InSe [Pnnm]; PBEsol; computed smallest direct gap 1.008 eV; vs lab value: InSe (hexagonal layered): smallest direct gap = 1.4 eV
γ-PbCsI3; B1WC; computed smallest direct gap 3.330 eV
calcium zinc oxide (CaZn2O3) [P3m1, no. 156]; AM05; computed smallest direct gap 1.240 eV
rhombohedral perovskite AlLaO3; HSE06; computed smallest direct gap 5.544 eV; vs lab value: band gap = 5.6 eV (single crystal, optical measurement)
sodium barium zinc antimonide (NaBaZnSb) [F-43m, no. 216]; HSE06; computed smallest direct gap 1.209 eV; Voigt–Reuss–Hill shear modulus 11.78 GPa; aggregate Young's modulus Y (VRH) 30.57 GPa; elastic stiffness coefficient c11 43.86 GPa; elastic stiffness coefficient c12 15.90 GPa; elastic stiffness coefficient c44 10.50 GPa
Ca5MgTe5S [Cm], -1.5% biaxial strain in the (100) plane; MS1; computed smallest direct gap 2.610 eV
lead tin magnesium telluride (Pb3SnMgTe5) [R3m, no. 160], uniaxial ε_[11-20] = -3%, ε_⊥ = 0; N12-SX; computed smallest direct gap 0.936 eV
spinel ZnGa2O4 [Fd-3m]; PBEsol; computed smallest direct gap 2.663 eV
C20H14N2S6 [P2_1/c, no. 14]; HSE06+D3(BJ); computed smallest direct gap 1.693 eV
C12F8N4S2 [C2/m, no. 12], P = 3 GPa; HSE06+D3(BJ); computed smallest direct gap 1.295 eV
PbSnBeMgAs4 [C2, no. 5]; SOGGA11-X; computed smallest direct gap 2.254 eV
titanium platinum sulfide (Ti3PtS8) [P-3m1, no. 164], lattice parameters set to Hf3PtS8 values; vdW-DF-cx; computed smallest direct gap 0.484 eV